Simulation summary

C4O2Se4 (space group #14) (+0.75% equibiaxial strain in (010)) was studied in r²SCAN+D4, where its volume per atom equals 19.4 A^3/atom.
V4Mn5O12 (space group #15) was studied in DFT-r2SCAN, where its volume per atom equals 11.1 A^3/atom.
epsilon-Fe3Ge (uniaxial [0001] strain of +1.2%) was studied in DFT-r2SCAN, where its volume per atom equals 12.3 A^3/atom. As measured, unstrained Fe3Ge (P63/mmc) has a volume of 12.21 Å³/atom (diffraction).
cubic NO2 (space group Im-3) was studied in DFT (LDA), where its volume per atom equals 11.2 A^3/atom. In the lab, it shows a volume of 12.94 Å³/atom (100 K, diffraction).
Within rVV10, MnTe (space group #129) (remark: not the ground state) is found to have a volume per atom of 22.8 A^3/atom. Experimentally, MnTe (P63/mmc) has a volume of 25.70 Å³/atom (300 K, diffraction).
Within DFT-r2SCAN, PdFeCo6 (space group #65) is found to have a volume per atom of 11.6 A^3/atom.
CdSnCl6 (space group R-3) was studied in PET-OMat-S (machine-learned potential), where its volume per atom equals 26.5 A^3/atom.
Within DFT-HSE06, Rh2Al2Sn (space group #164) is found to have a volume per atom of 16.6 A^3/atom.
Within SevenNet-l3i5 (machine-learned potential), Nb3C2 (space group #63) is found to have a volume per atom of 12.8 A^3/atom.
Bi2GeO5 (space group #36) (+1.5% equibiaxial strain in (001)) was studied in DFT-PBEsol, where its volume per atom equals 14.8 A^3/atom. Measurements on unstrained Bi2GeO5 (Cmc21) find a volume of 14.46 Å³/atom (diffraction).
Ru5Ni3 (space group Im-3m) was studied in DFT-PBEsol, where its volume per atom equals 12.5 A^3/atom.
Ni3Cu7 (space group #12) was studied in EAM (force field), where its volume per atom equals 11.6 A^3/atom.
Within DFT-r2SCAN, Bi12HfO20 (space group #197) is found to have a volume per atom of 16.4 A^3/atom.
Ag3CuBr8 (space group #166) (at 1 GPa) was studied in DFT (LDA), where its volume per atom equals 22.9 A^3/atom.
LaSiTe3 (space group #162) was studied in MACE-MPA-0+D3(BJ) (machine-learned potential), where its volume per atom equals 34.3 A^3/atom.
Within DFT-r2SCAN, PdCu4Ag2In2 (space group #12) is found to have a volume per atom of 15.3 A^3/atom.